formula & space group & case & experimental value & functional & remark & result \\
\hline
Ga$_{10}$Cu$_{3}$FeBa$_{2}$ & Cm, #8 & pressure: 10 GPa & - & GGA-PBEsol & - & volume 16.3 Å³/atom \\
ZnAsP & I2$_{1}$2$_{1}$2$_{1}$, #24 & - & - & HSE & - & theoretical smallest direct gap 2.262 eV \\
Mo$_{4}$WSi$_{3}$ & I4/mcm, #140 & - & - & r²SCAN & - & volume 14.3 Å³/atom \\
Ni7Si & P-6m2 & - & - & HSE & - & density of states within about 0.2 eV of the Fermi level 0.255 states/eV per atom; spin polarisation near the Fermi level -7.91 %; largest spin moment on one atom 1.029 μB \\
MgAg2SiTe4 & I-42m & - & - & AM05 & doubtful: it includes the strain energy of another functional's geometry & formation energy -0.21 eV/atom \\
AlGaNSb & P3m1, #156 & - & - & LDA & - & density of states within about 0.2 eV of the Fermi level 0.344 states/eV per atom \\
Mg$_{2}$Pb$_{3}$Se$_{5}$ & R-3m, #166 & cell parameters taken from Pb$_{3}$Cd$_{2}$Se$_{5}$ & - & GGA-PBEsol & - & electron effective mass 0.25 m_e \\
GaFe$_{4}$Sc & F-43m, #216 & tetrahedral spin order & - & HSE & doubtful & energy relative to the parallel start 422.4 meV per Fe atom \\
α-CF4 & C2/c & at 3 GPa & CF4 (C2/c) at ambient pressure: volume 13.28 Å³/atom (diffraction) & rVV10 & - & volume 10.6 Å³/atom \\
SrAsH & R3m, #160 & (0001)-plane biaxial strain: +1.5% & - & WC & - & median energy of the optical transitions 3.704 eV \\
Sc$_{2}$HfLa$_{6}$ & C2/m, #12 & ordering with C2/m symmetry, 67% of pairs unlike & - & GGA-PBEsol & - & formation energy 0.10 eV/atom \\
ZnCdMgSe$_{2}$S & P2$_{1}$, #4 & - & - & PBE0-1/3 & - & theoretical band gap 3.80 eV \\